Task: estimate the GW (G0W0@r2SCAN) result for Mn substituting for Zn in MgZnO2 [I-42d] (under +0.75% of biaxial strain in the (001) plane, 1 in 8).
Answer: theoretical E_LUMO − E_HOMO 2.488 eV

Q: What does hybrid DFT (HSE06) give for Ag2Fe2Rh8AlGa3 [I4/mmm]?
A: The D(E) averaged from about 0.4 eV below to about 0.4 eV above EF is 0.245 states/eV per atom, the electron spin polarization in an energy window around EF is -28.96 % and the maximum spin magnetic moment on a single atom is 3.685 Bohr magnetons.

Q: What does AM05 give for Sn substituting for Sb in Ca3SbBr3 [Pm-3m] (1 in 4) (remark: doubtful: it includes the strain energy of another functional's geometry)?
A: The substitution energy E_sub is 2.2 eV.

Task: estimate the DFT (r2SCAN) result for a N_i (q = 0) center in Ir3InAl2 [P4/mmm] (supercell size: 24 atoms).
Answer: largest host-atom relaxation distance 0.166 Å

Q: What does DFT-PBEsol give for ScIn4N5 [Cm]?
A: The theoretical largest spacing between adjacent energy levels near the Fermi level is 0.511 eV and the theoretical E_LUMO − E_HOMO is 0.511 eV.

Task: estimate the DFT (r2SCAN) result for the (110) surface of Mg3Sc4Ru [P4/mmm] (9.1 Å film).
Answer: mean nearest-neighbor separation 2.947 Å, film thickness measured between the outermost atomic centers 6.924 Å and shortest interatomic distance 2.594 Å

Q: What does PBEsol+DMFT give for FeNiGa6 [Pmn21]?
A: The largest lasting magnetic moment of any d shell in the paramagnetic regime is 0.167 Bohr magnetons, the max. instantaneous d moment is 1.646 Bohr magnetons and the quasiparticle mass enhancement is 1.174.

Task: estimate the TM result for Hg substituting for Zn (site 2 of 2) in Zn3V2O8 [Cmce] (1 in 6).
Answer: theoretical largest spacing between adjacent energy levels near the Fermi level 2.600 eV and theoretical E_LUMO − E_HOMO 2.600 eV
Measurements on undoped Zn3V2O8 (Cmce) find a band gap of 2.96 eV (powder, UV-vis absorption edge with integrating sphere).

Q: What does DFT (LDA) give for a Ta_i (q = 0) center in Ca3TaN3 [Cmcm] (supercell size: 28 atoms, reference: pure elements) (remark: doubtful: it includes the strain energy of another functional's geometry)?
A: The E_f is 4.3 eV.

Task: estimate the DFT (r2SCAN) result for a v_Sr (q = 0) center in Sr2Mg6Zn3 [P31m] (supercell size: 33 atoms, reference: pure elements).
Answer: E_f 2.7 eV

Q: What does DFT-PBEsol give for a v_Ge (q = 0) center (site 3 of 3) in SnGe5Te6 [Pm] (supercell size: 24 atoms)?
A: The theoretical E_LUMO − E_HOMO is 0.000 eV and the theoretical largest spacing between adjacent energy levels near the Fermi level is 0.629 eV.

Task: estimate the hybrid DFT (HSE06) result for a Cu_Zn center (site 2 of 2) in Ba2Zn2PAsO [Cm] (on 1 of 8 sublattice sites) (remark: doubtful: it includes the strain energy of another functional's geometry).
Answer: substitution energy E_sub 1.1 eV

Task: estimate the DFT-PBEsol result for the TaNbPd (100) surface [P4/nmm] (d_slab = 8.2 Å).
Answer: specific surface energy 2.7 J/m^2

Task: estimate the DFT (r2SCAN) result for a Pt_Sn center in L12 Pd3Sn [Pm-3m] (on 1 of 8 sublattice sites).
Answer: lattice parameter a 3.990 Å, average distance from the impurity site to the 12 nearest atoms 2.817 Å and volume change per atom -0.922 %

Q: What does PBEsol+DMFT give for IrCoGe4 [P4/mmm]?
A: The largest lasting magnetic moment of any d shell in the paramagnetic regime is 0.078 Bohr magnetons, the max. instantaneous d moment is 1.334 Bohr magnetons and the quasiparticle mass enhancement is 1.096.

Task: estimate the hybrid DFT (HSE06) result for Y2Pt3ZnCd2 [Cm].
Answer: theoretical energy band gap 0.0 eV